Computed values

Q: What does hybrid DFT (HSE06) give for CoIrPt$_8$ (P4/m) (remark: doubtful)?
A: The average volume per atom is 14.9 Å³ per atom.

Q: What does DFT (r2SCAN) give for LiTaOsGe (F$\bar{4}$3m)?
A: The average lattice thermal conductivity at room temperature is 27.40 W/m·K and the orientation-averaged phonon thermal conductivity at room temperature for isotopically pure material is 29.16 W/m·K.

Q: What does DFT (LDA) give for monoclinic Sn3TeSeI2 (Cm)?
A: The bulk modulus K is 24 GPa.

Q: What does rVV10 give for ordered Sn$_2$Se$_{0.5}$S$_{2.5}$ (Pm)?
A: The average volume per atom is 24.6 Å³ per atom.

Q: What does B1WC give for ordered MgS$_{0.2}$Se$_{0.8}$ (Immm) (+3.6% [010] uniaxial strain, lateral dimensions fixed)?
A: The calculated bandgap is 2.70 eV.

Q: What does DFT-PBEsol give for Mg$_2$AgZn$_2$Hg (C2/m) (+2.25% equibiaxial strain in (001))?
A: The average volume per atom is 18.5 Å³ per atom.

When unstrained KNbO3 (P4mm) is measured, the volume is 12.98 Å³/atom (diffraction).
Q: What does AM05 give for rhombohedral perovskite potassium metaniobate (under uniaxial strain of +1% in the [1$\bar{1}$00] direction) (remark: doubtful: the cells may differ in a second way, such as a distortion that only some of them made, so their differences needn't come from the stated change)?
A: The average volume per atom is 13.0 Å³ per atom.

Q: What does DFT-PBEsol give for ZnAl$_2$Te$_4$ (zinc aluminum telluride) (Fd$\bar{3}$m) (remark: without LO-TO splitting)?
A: The top zone-centre optical mode is 330 1/cm.

In the lab, Al3Ni2 (δ, P-3m1) shows a formation enthalpy of -283 kJ/mol (298 K).
Q: What does BEEF-vdW give for Al$_3$Ni$_2$ (Immm)?
A: The formation enthalpy is -0.37 eV per atom.

Q: What does DFT (r2SCAN) give for Na$_2$CdSnCl$_6$ (R3)?
A: The lowest optical-branch frequency at the BZ center (negative for an imaginary mode) is 68.46 1/cm.

Task: estimate the DFT-PBEsol result for V3Mo3Ge2Si (P-62m) (on the lattice of Ti3Mo3Ge2Si).
Answer: basal-plane ρ$_e$-ph at room temperature 218.0 micro-ohm cm, phonon resistivity ρ$_{ph}$ parallel to c at room temperature 97.92 micro-ohm cm, dimensionless electron–phonon coupling λ$_{el}$-ph 0.657 and electron MFP at room temperature 1.707 nm

Q: What does hybrid DFT (HSE06) give for Y$_4$TiAl$_5$ (P4/mmm)?
A: The average volume per atom is 21.8 Å³ per atom.

Q: What does DSH give for TlAlS$_2$ (I$\bar{4}$m2) (in the KAlS$_2$ lattice)?
A: The calculated minimum direct band gap is 3.145 eV.

Q: What does MGGAC give for La$_2$MnCoSi$_6$ (Amm2) (-0.75% equibiaxial strain in (001))?
A: The near-Fermi-level density of states (DOS, window half-width ≈ 0.2 eV) is 0.409 states/eV per atom.

Task: estimate the DFT (r2SCAN) result for ordered NaHf$_{1.5}$Zr$_{0.5}$N$_3$ (Cm) (remark: doubtful).
Answer: electron effective mass m* 0.71 m_0

In the lab, unstrained SnO2 (P42/mnm) shows a highest zone-centre phonon of 781 cm⁻¹ (Raman).
Task: estimate the DFT (r2SCAN) result for rutile tin(IV) oxide (P4$_2$/mnm) (sheared by +2.4% between the [001] and [110] axes) (remark: without LO-TO splitting).
Answer: top zone-centre optical mode 764 1/cm

Task: estimate the r2SCAN+D3(BJ) result for TiSnS$_2$Te$_2$ (P3m1).
Answer: length of lattice vector a 3.704 Å, c 12.77 Å, theoretical density 5.318 g/cm^3 and average nearest-neighbor distance 2.668 Å

Q: What does PET-OMAD-S (machine-learned potential) give for Ga2SSe2 (Cm)?
A: The formation enthalpy is -0.59 eV per atom.

When unstrained SiC (6H, P63mc) is measured, the static permittivity is 9.66.
Task: estimate the DFT-PBEsol result for 10H-carborundum (P3m1) (+0.5% equibiaxial strain in (10$\bar{1}$0)).
Answer: static ε$_r$ 10.7

Q: What does MACE-MPA-0 (machine-learned potential) give for Nb$_6$C$_2$O$_3$N (Cm) (remark: doubtful: it relaxed to a cell whose proportions differ from the given one's by over 8%)?
A: The bulk modulus K is 217 GPa.

Task: estimate the DD-RSH-CAM result for ordered In$_{0.4}$Al$_{0.6}$N (R3m).
Answer: calculated bandgap 2.51 eV

Task: estimate the r2SCAN+D3(BJ) result for BeZnGe$_2$As$_4$ (I$\bar{4}$).
Answer: orientationally averaged effective hole mass (harmonic average) 0.161 m_0

Task: estimate the revTPSS result for Ta2O5 (Cmmm) (started as P2/m) (remark: doubtful: it includes the strain energy of another functional's geometry).
Answer: energy relative to the Cmmm phase -0.02 meV atom⁻¹

Task: estimate the HISS result for V$_4$AuCuC$_2$ (P$\bar{6}$m2).
Answer: near-Fermi-level density of states (DOS, window half-width ≈ 0.2 eV) 0.535 states/eV per atom